Simulation summary

We ran PET-OMat-S+D3(BJ) (machine-learned potential) on AlGaI6Sn in R3 (-0.5% uniaxial strain along [1-100]) and found that its average volume per atom is 39.5 Å^3/atom.
When CoAgTe4 in P2/m (at 0.5 GPa) is calculated with SevenNet-l3i5 (machine-learned potential), the average volume per atom is 25.3 Å^3/atom.
When MnPt in Pm-3m is calculated with r²SCAN (remark: not the ground state), the average volume per atom is 15.1 Å^3/atom. In the lab, MnPt (P4/mmm) shows a volume of 13.79 Å³/atom (diffraction).
When ClHfS2Tl in P21/m is calculated with BEEF-vdW, the average volume per atom is 27.8 Å^3/atom.
When K2Y2Se3S in Cm is calculated with vdW-DF2, the average volume per atom is 30.4 Å^3/atom.
We ran PET-OMAD-S (machine-learned potential) on NbRu5 in P-62m and found that its average volume per atom is 14.0 Å^3/atom.
We ran mBEEF on Ru3Si4W in R3 and found that its average volume per atom is 13.0 Å^3/atom.
We ran r²SCAN on Al2In2N3Sb in Cm and found that its average volume per atom is 17.1 Å^3/atom.